DFT-PBE run on MgPbGe2N4 in Cm finished: volume = 14.4 Å³ per atom
r2SCAN+D3(BJ)-ATM run on filled skutterudite LaRu4P12, under uniaxial strain of +0.5% in the [001] direction finished: volume = 15.4 Å³ per atom
DFT-PBE run on Al3V3N8 in R-3m, -4.5% (0001) biaxial strain finished: volume = 9.3 Å³ per atom
DFT-PBEsol run on ordered Sn0.25Si0.75O2 in P2/m, -0.8% (001) biaxial strain finished: volume = 8.8 Å³ per atom
DFT (LDA) run on IrMn in P4/mmm, under uniaxial strain of +1.5% in the [110] direction finished: volume = 12.3 Å³ per atom [experiment: unstrained IrMn (P4/mmm): volume 13.53 Å³/atom (diffraction)]
DFT-PBEsol run on cubic ZnS, +1.5% (001) biaxial strain finished: volume = 19.4 Å³ per atom [experiment: unstrained ZnS (F-43m): volume 19.84 Å³/atom (diffraction)]
GFN1-xTB (tight binding) run on AgC12 in P6/mmm finished: volume = 11.2 Å³ per atom
DFT-r2SCAN run on ThBiTe in P4/nmm finished: volume = 31.5 Å³ per atom
DFT-r2SCAN run on AlSn in P-6m2, under uniaxial strain of -1.5% in the [0001] direction finished: volume = 24.5 Å³ per atom
SevenNet-0 (machine-learned potential) run on SrH2 in Fm-3m finished: volume = 16.7 Å³ per atom [experiment: SrH2 (Pnma): volume 14.93 Å³/atom (293 K, diffraction)]
DFT-PBE run on rock-salt AgCl in Fm-3m finished: volume = 22.1 Å³ per atom [experiment: volume 21.33 Å³/atom (diffraction)]
revPBE run on GeVCSn in Pmm2 finished: volume = 19.5 Å³ per atom